DFT results

rock-salt NaI by GW (G₀W₀@PBE) => calculated band gap 5.85 eV [expt.: band gap 5.9 eV (300 K, Tl-activated scintillator)]
ordered Hf0.25Ti0.75C [#12] by GFN1-xTB (tight binding) (remark: without LO-TO splitting) => highest Γ-point phonon frequency 634 1/cm
rutile WO2 [#136] by RPBE => electronic DOS in a window of about ±0.2 eV centered on the Fermi energy 0.270 states/eV per atom
perovskite VSrO3, FM state by GGA-PBE => atomic volume 11.5 Å³/atom [expt.: VSrO3 (Pm-3m): volume 11.35 Å³/atom (diffraction)]
ordered Hf0.5Zr1.5VN3 [#164] by MACE-MPA-0 (machine-learned potential) => formation energy per atom -1.19 eV per atom
WReS4 [P-6m2] by LDA => electronic DOS in a window of about ±0.2 eV centered on the Fermi energy 0.584 states/eV per atom
SiO2 [#15], (010) in-plane biaxial strain of -1.6% by AM05 => strain energy 2.902 meV/atom, average in-plane stress (tensile positive) -1.339 GPa
Ta2Nb3C5 [R-3m], +1% biaxial strain in the (0001) plane, other dimensions held by GGA-PBE => mean nearest-neighbor separation 2.247 Å, shortest center-to-vertex distance in the Nb coordination polyhedron 2.249 Å, largest Nb–ligand distance in the first coordination shell 2.271 Å
InB3N3P [#156] by r²SCAN+rVV10 (remark: doubtful: it includes the strain energy of another functional's geometry) => formation energy per atom 0.40 eV per atom
Ti3VO8 [C222], -2% uniaxial strain along [100] by GGA-PBEsol => maximum local spin moment 0.841 μ_B, strain energy 2.321 meV/atom, uniaxial stress σ (positive in tension) -3.231 GPa
CdCl2 [#225] by GW (G₀W₀@PBE) => calculated min. direct gap 3.933 eV [expt.: CdCl2 (R-3m): band gap 6.4 eV (single crystal, near-normal-incidence reflectance)]
GeSnSSe3, sheet by r²SCAN => calculated band gap 0.51 eV